First-principles data

PBEsol run on GaMo in Pnma finished: mean atomic volume = 15 Å³ per atom
r2SCAN run on hexagonal close-packed Al, +1.6% uniaxial strain parallel to [0001] (remark: doubtful: the k-mesh, or the interpolation on it, may be too coarse) finished: mean atomic volume = 16 Å³ per atom; vs experiment: unstrained Al (Fm-3m): volume = 16.41 Å³/atom (diffraction)
PBEsol run on Ba3SSe2 in P-3m1, +2% isotropic strain within the (11-20) plane finished: mean atomic volume = 35 Å³ per atom
PET-MAD-S 1.6 (machine-learned potential) run on Ba2CaMgCd2Bi2As2 in Cm finished: mean atomic volume = 31 Å³ per atom
AM05 run on ordered Sn0.75Ge0.25 in I-42d finished: mean atomic volume = 25 Å³ per atom
PET-OMat-S (machine-learned potential) run on MgHg5Se2Te4 in P3m1 finished: mean atomic volume = 34 Å³ per atom
LAK run on ordered Cd0.75Zn0.25S0.5Se0.5 in P3m1 finished: mean atomic volume = 27 Å³ per atom
PBEsol run on Y2MoCo2 in Immm finished: mean atomic volume = 18 Å³ per atom
MACE-MPA-0 (machine-learned potential) run on SiSe2 in P2_1/c finished: mean atomic volume = 29 Å³ per atom; vs experiment: SiSe2 (Ibam): volume = 28.25 Å³/atom (diffraction)
PET-MAD-S 1.6+D3(BJ) (machine-learned potential) run on ordered In0.875Ga0.125Te0.375Se0.625 in P3m1, under an applied pressure of 4.5 GPa finished: mean atomic volume = 28 Å³ per atom
r2SCAN run on Mo6WTa5 in Immm finished: mean atomic volume = 16 Å³ per atom
vdW-DF2 run on TiMo3Se2Te6 in P3m1 finished: mean atomic volume = 28 Å³ per atom